First-principles data

crystal	space group	system	functional	result
(221)-oriented cubic Ga2Ti3N surface	#213	-	r²SCAN	surface energy 2.0 J m-2
Mg2In2Se5	P-3m1	-	HSE06+D3	total magnetic moment per atom 0.0 μ_B/atom
MgZn4Se5	P3m1	-	a hybrid's calculation of manganese's light (HSE06 ΔSCF on r2SCAN+U's structure, scaled to measurement)	luminescence energy of divalent manganese 2.114 eV
Fe5Ni4	I4/mmm	(110) surface	r²SCAN	workfunction 4.5 eV